compound	symmetry	system	theory	remark	result	measured
Hg-In compound HgIn	No. 166	-	DFT (PBEsol)	-	volume 24.4 Å³/atom	volume 24.34 Å³/atom (diffraction)
Al4P3As	No. 8	-	DFT (PBEsol)	without LO-TO splitting	top optical phonon 430 cm-1	-
GaAlO3 (gallium aluminum oxide)	No. 160	-2% uniaxial strain along [1-100]	HSE06@PBE	-	calculated band gap 3.68 eV	GaAlO3 (alloy, R-3c): band gap 6.45 eV (film, XPS energy-loss onset)
Pb3S2Se	No. 164	-3% biaxial strain in the (0001) plane, other dimensions held	WC	-	energy relative to the unstrained cell 21.43 meV/atom; mean in-plane stress, positive in tension -4.497 GPa	-
wurtzite AlSb	P63mc	-	DFT (PBEsol)	without LO-TO splitting	top optical phonon 319 cm-1	AlSb (F-43m): highest zone-centre phonon 319 cm⁻¹ (infrared reststrahlen reflectivity)
sphalerite-type cadmium selenide	-	-	DFT (PBEsol)	-	volume 28.2 Å³/atom	CdSe (P63mc): volume 28.05 Å³/atom (diffraction)
InGaN2 (indium gallium nitride)	No. 156	+2% biaxial strain in the (10-10) plane, other dimensions held	DFT (PBEsol)	-	lowest optical phonon at the zone centre (negative if imaginary) 106.1 cm⁻¹	-
SnRb2Br4Cl2	No. 139	-	DFT (PBEsol)	without LO-TO splitting	top optical phonon 288 cm-1	-
InCuNCl	No. 160	-	LAK	doubtful	density of states within about 0.2 eV of the Fermi level 0.051 states/eV per atom	-
Ta-Co-Ga compound TaCo12Ga3	No. 123	-	DFT (PBE)	-	net moment 0.85 μB/atom	-
Zn2Cd2Se2TeS	No. 156	-	r2SCAN meta-GGA	without LO-TO splitting	top optical phonon 307 cm-1	-
ScZnAlC2 (scandium zinc aluminum carbide)	No. 115	at 3 GPa	DFT (PBEsol)	-	lattice constant a 3.623 Å; lattice constant c 4.901 Å; density 4.166 g/cm³; mean distance to the nearest neighbour 2.183 Å; shortest distance from Zn to its first shell of neighbours 2.181 Å; longest distance from Zn to its first shell of neighbours 2.562 Å	-
La2CrAlO6	R-3	-	rSCAN	-	hole mass (harmonic mean over directions) 2.783 m_e; largest spin moment on one atom 2.783 μB	-
CdSb2 (cadmium antimonide)	No. 33	-	DFT (PBE)	-	calculated band gap 0.55 eV	-
orthorhombic silicon diselenide	No. 72	+0.5% biaxial strain in the (100) plane	SevenNet-0+D3(BJ) (machine-learned potential)	doubtful: it relaxed to a cell whose proportions differ from the given one's by over 8%	volume 26.8 Å³/atom	unstrained SiSe2 (Ibam): volume 28.25 Å³/atom (diffraction)
Pb2FeCoO6	Fm-3m	at 8 GPa	vdW-DF-cx	-	calculated band gap 0.00 eV	-